Simulation summary

Compound; Space group; Case; Theory; Remark; Result; experimental value
triclinic C8H7BrO2; P-1, #2; -; rVV10; doubtful; hole mass (harmonic mean over directions) 2.947 m_e; -
Pb2ZnS2Se; Cmc21; -1.5% biaxial strain in the (001) plane; N12-SX; -; computed smallest direct gap 2.323 eV; -
trigonal HfCSi2O8; P3, #143; -; DFT-PBEsol; -; computed smallest direct gap 4.871 eV; -
triclinic Na2BaGeSSe3; P1, #1; -; hybrid DFT (HSE06); -; "density 4.115 g/cm³; mean distance to the nearest neighbour 2.573 Å; lattice constant a 7.288 Å; lattice constant b 7.296 Å; lattice constant c 7.966 Å"; -
rhombohedral BiBaO3; R-3, #148; +3.6% shear strain between [0001] and [11-20]; DFT (r2SCAN); doubtful: the cells may differ in a second way, such as a distortion that only some of them made, so their differences needn't come from the stated change; energy relative to the unstrained cell 1.742 meV/atom; -
CuCdAlS3; Cm; -; evGW0@r2SCAN; -; computed band gap 1.58 eV; -
tetragonal Al2CdO4; P-42m, #111; -; optB88-vdW; doubtful; hole mass (harmonic mean over directions) 4.787 m_e; -
monoclinic TaHf3S2Te5Se; Pm, #6; -3% biaxial strain in the (010) plane; HSE06+D3(BJ); -; "density of states within about 0.4 eV of the Fermi level 0.293 states/eV per atom; energy relative to the unstrained cell 13.91 meV/atom; mean in-plane stress, positive in tension -3.195 GPa"; -
tetragonal SnGa3Pd2Sc6; I4mm, #107; -; DFT (r2SCAN); -; "lattice constant a 4.623 Å; lattice constant c 21.53 Å; density 5.851 g/cm³; mean distance to the nearest neighbour 2.881 Å"; -
orthorhombic CTe2; Cmce, #64; at 3 GPa; vdW-DF-C09; -; density of states within about 0.2 eV of the Fermi level 0.197 states/eV per atom; -
orthorhombic Ga4Nb3Ti; Pmm2, #25; -; DFT (r2SCAN); -; bulk modulus 157 GPa; -
3R-NbS2; R3m; at 4 GPa; r2SCAN+D3(BJ); -; change in volume -6.805 %; -
triclinic TiZrS6; P-1, #2; -; r2SCAN+D3(BJ); -; volume 19.6 Å³ per atom; -
tetragonal NbNaO3; P4mm, #99; -; DFT (LDA); doubtful; hole mass (harmonic mean over directions) 1.564 m_e; -
monoclinic InTlK4Cl6; C2/m, #12; +1.5% biaxial strain in the (010) plane, other dimensions held; CAM-B3LYP; -; computed smallest direct gap 7.156 eV; -
NaCl-type GaN; -; -; DFT-PBEsol; -; volume 9.4 Å³ per atom; GaN (P63mc): volume = 11.52 Å³/atom (diffraction)
orthorhombic TaMg3O4; Cmmm, #65; on the lattice of Mg3VO4; DFT (r2SCAN); -; elastic Debye temperature 626.3 K; -
orthorhombic AgNa2Cl; Cmcm, #63; -; SevenNet-0 (machine-learned potential); -; formation energy -0.88 eV per atom; -
Au4Hg3; Immm; -; DFT (r2SCAN); -; density of states within about 0.2 eV of the Fermi level 0.291 states/eV per atom; -
monoclinic ZnSiPAs; Cc, #9; -; PBEsol+D3(BJ); -; mean electron effective mass 0.33 electron masses; -
trigonal AlSc2CuO5; P3m1, #156; -; rev-vdW-DF2; doubtful: the gap is so narrow that the bands may be crossed or inverted; computed band gap 0.14 eV; -
MgRuO4; I41/a; -; DFT (r2SCAN); -; "density of states within about 0.4 eV of the Fermi level 0.249 states/eV per atom; spin polarisation near the Fermi level 59.43 %; largest spin moment on one atom 1.091 μB"; -
Ta5W3; P4/mmm; -2.4% uniaxial strain along [001]; WC; -; density of states within about 0.2 eV of the Fermi level 0.867 states/eV per atom; -
ZrTa2C3; I4/mmm; +2.4% uniaxial strain along [100]; SevenNet-0 (machine-learned potential); -; "energy relative to the unstrained cell 6.264 meV/atom; uniaxial stress, positive in tension 7.122 GPa"; -
HfZrRuCo; F-43m; -; MS0; -; "density of states within about 0.2 eV of the Fermi level 0.392 states/eV per atom; mean Fermi velocity 4.524 10⁵ m/s; spin polarisation near the Fermi level 48.43 %; largest spin moment on one atom 1.514 μB"; -
Hf2FePtSb2; I-42d; -; AK13; doubtful; mean electron effective mass 2.90 electron masses; -
Cr2AlN; P63/mmc; -; AM05+SOC; -; net magnetic moment 0.63 μB per atom; -
cubic IrSrBa2O6; Fm-3m, #225; -; DFT-PBEsol; doubtful; volume 15.4 Å³ per atom; IrSrBa2O6 (R-3m): volume = 15.63 Å³/atom (298 K, diffraction)
tetragonal MoTiNb2; P4/mmm, #123; +1% uniaxial strain along [001], other dimensions held; DFT (r2SCAN); -; "mean distance to the nearest neighbour 2.794 Å; shortest distance from Ti to its first shell of neighbours 2.881 Å; longest distance from Ti to its first shell of neighbours 3.347 Å"; -
trigonal ZnMg5Se3Te3; P3m1, #156; -; DFT-PBEsol; -; mean electron effective mass 0.17 electron masses; -
monoclinic MgCa5Te5S; Cm, #8; +1.5% biaxial strain in the (100) plane, other dimensions held; hybrid DFT (HSE06); -; "mean distance to the nearest neighbour 2.968 Å; shortest distance from Ca to its first shell of neighbours 2.976 Å; longest distance from Ca to its first shell of neighbours 3.362 Å"; -
trigonal VTiHfTe6; P3m1, #156; -; SevenNet-l3i5 (machine-learned potential); doubtful: it includes the strain energy of another functional's geometry; formation energy -0.61 eV per atom; -